Within DFT-PBEsol, GeSeTe [I2₁2₁2₁, #24] (remark: doubtful: the gap is so narrow that the bands may be inverted) is found to have an average electron effective mass of 0.28 mₑ. Sc₅Ru₄In [P4/mmm, #123] was studied in vdW-DF2, where its electronic density of states near the Fermi level (within about 0.2 eV) equals 0.580 states/eV per atom. Within DFT-PBEsol, a neutral O vacancy in CuCrO2 [Cmcm] (32-atom cell, from the pure elements) is found to have a formation enthalpy of 4.55 eV. Within r2SCAN+SOC, the (100) facet of CaAu₂GaAl [I-4m2, #119] (6.2 Å film) is found to have an E_vac − E_F of 3.79 eV. Within HSE06+D3(BJ), a free-standing 2D crystal of Hf₃S₂SeTe₃ [R3, #146] (2 layers) (remark: doubtful: this k-mesh is coarse for a metal) is found to have an electron affinity χ of 4.59 eV. Within PET-OMat-S (machine-learned potential), Sc-site Ti (site 2 of 2) in Sc₂CdSnO₆ [R3, #146] (1 in 8) is found to have a substitution energy E_sub of 1.25 eV. Within PET-OMat-S (machine-learned potential), Ga substituting for Sn in SnSb11 [P3m1] (1 in 4) is found to have a substitution energy E_sub of 0.23 eV. Within PET-OMat-S (machine-learned potential), the (101) facet of Ta₄GeSi [P4/mcc, #124] (5.9 Å film) is found to have a γ_surf of 2.29 J/m². Within DFT (r2SCAN), the (110) facet of full-Heusler MnPd₂Sn (8.9 Å film) is found to have an electronic density of states near the Fermi level (within about 0.2 eV) of 0.440 states/eV per atom and a maximum local spin moment of 4.480 μB. The neutral Ti vacancy (8-fold site) in Ti₅Co₃ [P6₃/mcm, #193] (32-atom cell) was studied in hybrid DFT (HSE06), where its electronic density of states near the Fermi level (within about 0.4 eV) equals 0.738 states/eV per atom. Within DFT (r2SCAN), Sc₃VO₆ [R-3, #148] is found to have a formation energy per atom of -3.56 eV atom⁻¹. The (11-20) facet of KLi₂AsBr₆ [R-3, #148] (13.4 Å film) was studied in HSEsol, where its ionization potential (IP) equals 7.33 eV. Within AM05, Sr-site La in SrMg₂InSn [I4mm, #107] (1 in 9) is found to have an electronic density of states near the Fermi level (within about 0.4 eV) of 0.326 states/eV per atom. MnCo₃Fe₆Ni₆ [I4mm, #107] was studied in MACE-MPA-0 (machine-learned potential), where its G_VRH equals 70.78 GPa, its VRH-averaged elastic modulus E equals 184.2 GPa, its frequency of the highest optical mode at Γ in the computed cell equals 251.7 cm-1, its E_mix (ref. Mn₂Fe₃Ni₃ and Co₂Fe₃Ni₃, both P4mm) equals 13.67 meV/atom, its ν_VRH equals 0.301 and its polycrystalline longitudinal sound velocity equals 5.459 km/s. The neutral In vacancy in IrInO₄ [P2/c, #13] (24-atom cell) was studied in hybrid DFT (HSE06) (remark: doubtful: a missing or small moment may come from starting with too little spin, or none), where its electronic density of states near the Fermi level (within about 0.4 eV) equals 0.316 states/eV per atom. Within DFT-PBEsol, Sc₃Ir₃Ge₂Si [P31m, #157] is found to have an electronic density of states near the Fermi level (within about 0.4 eV) of 0.336 states/eV per atom. Within SevenNet-0 (machine-learned potential), Ba₄Zn₂As₂BiSb [Pm, #6] is found to have an atomic volume of 37.0 A^3/atom. The (101) facet of Y₃Ge₂ [P4/mbm, #127] (3.7 Å film) was studied in hybrid DFT (HSE06), where its calculated band gap E_g equals 0.00 eV. Within DFT (r2SCAN), SmPdZn [P-62m, #189] is found to have a net spin moment of 1.96 μ_B/atom. Within DFT (r2SCAN), Sb-site Pb in Au₃Sb₂ [R-3m, #166] (1 in 14) is found to have an electronic density of states near the Fermi level (within about 0.4 eV) of 0.420 states/eV per atom. Ge₄S₂SeTe [R3m, #160] was studied in DFT-PBEsol, where its bulk modulus B equals 49 GPa. Within DFT (r2SCAN), Cu₄In₃AlSe₈ [P1, #1] is found to have a unit-cell edge length a of 5.748 Å, a b lattice parameter of 7.049 Å and a lattice parameter c of 10.76 Å. The (10-10) surface of Yb3AuIn3Ge2 [P-62m] (12.6 Å film) was studied in DFT (r2SCAN) (remark: doubtful), where its electronic density of states near the Fermi level (within about 0.2 eV) equals 3.683 states/eV per atom. Within HISS, Lu substituting for Sr in Sr2CoB2O6 [C2/m] (1 in 6) (remark: not the ground state; doubtful) is found to have a calculated widest gap in the density of states around E_F of 3.087 eV. Experimentally, undoped Sr2CoB2O6 (C2/m) has a band gap of 3.5 eV (powder, UV-vis diffuse reflectance).